With DFT (r2SCAN), we obtain for VNiSi2 in Immm, orthorhombic a formation energy per atom of -0.5 eV atom⁻¹.
Calculations on Gd2Mg2O5 in R-3m, rhombohedral with DFT (r2SCAN) yield a formation energy per atom of -3.2 eV atom⁻¹.
With DFT (r2SCAN), we obtain for MgZr2Fe2 in P4/mbm, tetragonal a formation energy per atom of 0.0 eV atom⁻¹.
With DFT (r2SCAN), we obtain for BiVO4 in C2221, orthorhombic a formation energy per atom of -2.0 eV atom⁻¹.
Calculations on Ta5Ge in P2/m, monoclinic with DFT (r2SCAN) yield a formation energy per atom of -0.1 eV atom⁻¹.
Calculations on NbTeF2 in C2/m, monoclinic with r2SCAN+rVV10 yield a formation energy per atom of -2.1 eV atom⁻¹.
Calculations on B2SeS2 in Cc, monoclinic with r2SCAN+rVV10 yield a formation energy per atom of -0.3 eV atom⁻¹.
Calculations on CuVMoI6 in P42/m, tetragonal with r2SCAN+U+rVV10 yield a formation energy per atom of -0.5 eV atom⁻¹.
With r2SCAN+U+rVV10, we obtain for AgMnSbO4F2 in P-1 a formation energy per atom of -1.7 eV atom⁻¹.
Calculations on GdIn3O6 in Pc, monoclinic with DFT (r2SCAN) yield a formation energy per atom of -2.3 eV atom⁻¹.
Calculations on NiPd11Tl4H3 in I-4m2, tetragonal (no spin) with DFT (r2SCAN) yield a formation energy per atom of -0.2 eV atom⁻¹.
Calculations on Fe4SnSe3S2 in P1, triclinic with r2SCAN+rVV10 yield a formation energy per atom of -0.4 eV atom⁻¹.
Calculations on Cs2Pt in P63/mmc, hexagonal (no spin) with DFT (r2SCAN) yield a formation energy per atom of -0.1 eV atom⁻¹.
Calculations on CoMnO2 in Pmn21 with DFT (r2SCAN) yield a formation energy per atom of -1.5 eV atom⁻¹.
With DFT (r2SCAN), we obtain for Cu2Ga in P21/m, monoclinic (no spin) a formation energy per atom of -0.1 eV atom⁻¹.
Calculations on AlC in R-3m with r2SCAN+rVV10 yield a formation energy per atom of -0.1 eV atom⁻¹.
With r2SCAN0, we obtain for Li2BeCl4 in P-3m1, trigonal a formation energy per atom of -1.9 eV atom⁻¹. When Li2BeCl4 (phase not stated) is measured, the formation enthalpy is -1320 kJ/mol (298 K).
Calculations on U2TiC2 in C2/m, monoclinic with DFT (r2SCAN) yield a formation energy per atom of -0.4 eV atom⁻¹.
With r2SCAN+rVV10, we obtain for Mg2(CH2O2N)(BO3) in C2 a formation energy per atom of -1.9 eV atom⁻¹.
With DFT (r2SCAN), we obtain for Sr3Zn2O5 in Cmcm a formation energy per atom of -2.4 eV atom⁻¹.
With DFT (r2SCAN), we obtain for Nb2MoO6 in P2/c, monoclinic a formation energy per atom of -2.6 eV atom⁻¹.
Calculations on ScIrSb in F-43m with DFT (r2SCAN) yield a formation energy per atom of -1.0 eV atom⁻¹.
Calculations on AgMoPO4F2 in P-1, triclinic with r2SCAN+rVV10 yield a formation energy per atom of -2.0 eV atom⁻¹.
Calculations on Co10GeB3 in Fm-3m, cubic with DFT (r2SCAN) yield a formation energy per atom of -0.1 eV atom⁻¹.
With DFT (r2SCAN), we obtain for Si3O4N2H2 in I-42m, tetragonal a formation energy per atom of -2.0 eV atom⁻¹.
Calculations on TaV3O8 in C2 with r2SCAN+U yield a formation energy per atom of -2.7 eV atom⁻¹.
Calculations on InTa3N6 in P-31m, trigonal with DFT (r2SCAN) yield a formation energy per atom of -0.7 eV atom⁻¹.
With DFT (r2SCAN), we obtain for La2PtGe2 in I41/amd a formation energy per atom of -1.1 eV atom⁻¹.
Calculations on CaNiPd2 in P4/mmm, tetragonal with DFT-PBEsol yield a formation energy per atom of -0.2 eV atom⁻¹.
With DFT (r2SCAN), we obtain for L12 PdAu3 in Pm-3m, cubic a formation energy per atom of -0.1 eV atom⁻¹. Measurements on PdAu3 (alloy, Fm-3m) find a formation enthalpy of -32 kJ/mol (298 K, direct reaction calorimetry).
Calculations on Gd2GeO5 in P21/c, monoclinic with DFT (r2SCAN) yield a formation energy per atom of -3.1 eV atom⁻¹.
With DFT (r2SCAN), we obtain for Ti2V4CoGa3 in R3m, rhombohedral a formation energy per atom of -0.3 eV atom⁻¹.